Simulation summary

DFT-r2SCAN predicts that BaTa2N4 in Cmcm has a net magnetization of 0.00 μB per atom. r²SCAN+U+rVV10 gives AlMoBr8 in Cmcm an E_form of -0.78 eV/atom. DFT-r2SCAN gives KAg6F3 in R-3m a net magnetization of 0.00 μB per atom. DFT-PBE predicts that CsBiF6 (caesium hexafluorobismuthate) in R-3m has a V/N of 21.8 A^3/atom. As measured, CsBiF6 (R-3) has a volume of 18.78 Å³/atom (diffraction). DFT-r2SCAN predicts that NaLiBa2F6 in P4/mmm has a mass density of 5.07 g/cm3 and a cohesive energy of 4.89 eV/atom. DFT-PBE predicts that Gd2Y3P4 in C2/m has a V/N of 25.1 A^3/atom. DFT-r2SCAN predicts that CaFe3O5 in C2/m has a mass density of 4.68 g/cm3, a cohesive energy of 5.29 eV/atom and an electronic density of states at the Fermi level N(E_F) of 0.386 per eV per atom. HSEsol predicts that Zn3PI2Br in Pm has an E_form of -0.62 eV/atom.